Calculated properties

With HISS, we obtain for MnBa₂B₂O₆(100) surface (space group C2/m, monoclinic) (12.5-Å-thick slab) (remark: not the ground state) an ionisation energy of 4.41 eV.
Calculations on Ni₂ScGe₂ (space group I4/mmm, tetragonal) with r2SCAN+rVV10 yield a D(E) averaged from about 0.2 eV below to about 0.2 eV above EF of 0.705 states/eV per atom.
With r2SCAN+D3(BJ), we obtain for ordered In₀.₁₂₅Ga₀.₈₇₅Te₀.₁₂₅Se₀.₈₇₅ (space group P3m1, trigonal) an a of 3.828 Å and a lattice constant c of 32.55 Å.
With r2SCAN+D3(BJ), we obtain for Pt₃TeS₂Se₃ (space group P3m1, trigonal) an a of 3.715 Å and a lattice constant c of 15.69 Å.
Calculations on HgCuSI(010) surface (space group Pna2₁, orthorhombic) (8.3-Å-thick slab) with HSEsol yield an electron affinity χ of 3.94 eV.
When bulk Ir (Fm-3m) is measured, the band gap is 0 eV (a metal, no gap). Calculations on Ir(311) surface (6.9-Å-thick slab) with r2SCAN+SOC yield a calculated energy band gap of 0.00 eV.
Calculations on Y substituting for Pd in VPd3 (space group Pm-3m) (1 in 24) with r²SCAN yield an a of 3.920 Å, a ⟨dNN⟩ (dopant site, 12-fold coordination) of 2.857 Å and a ΔV/V (per-atom volumes) of 2.958 %.
With PET-OMAD-S (machine-learned potential), we obtain for SnPb₂S₃(100) surface (space group Immm, orthorhombic) (6.2-Å-thick slab) a surface energy of 0.62 J/m^2.
Calculations on N substituting for C (NC) in RhYBC (space group P4/nmm, tetragonal) (1/8 substitution) with r²SCAN yield a D(E) averaged from about 0.4 eV below to about 0.4 eV above EF of 0.366 states/eV per atom.
Calculations on a neutral S interstitial (Sᵢ) in ordered PbS₀.₂₅Se₀.₇₅ (space group Pmm2, orthorhombic) (32-atom simulation cell) with r²SCAN yield a calculated largest Eg near the Fermi energy of 0.455 eV and a calculated occupied-unoccupied gap of 0.455 eV.
Calculations on PdNb₄Ta₅ (space group P4/mmm, tetragonal) with SevenNet-0 (machine-learned potential) yield a polycrystalline shear modulus in the Voigt-Reuss-Hill approximation of 17.52 GPa, a polycrystalline Young's modulus (Hill) of 51.03 GPa, a C11 of 228.3 GPa, a C12 of 185.1 GPa, a C13 of 176.3 GPa and a C33 of 218.7 GPa.
With r²SCAN, we obtain for Pb substituting for Cu (PbCu) (site 2 of 2) in Cu₃SbSe₄ (space group I4̄2m, tetragonal) (doped with 16.7% lead) a lattice constant c of 11.01 Å, a ⟨dNN⟩ (dopant site, 4-fold coordination) of 2.898 Å and a ΔV/V (per-atom volumes) of 7.706 %.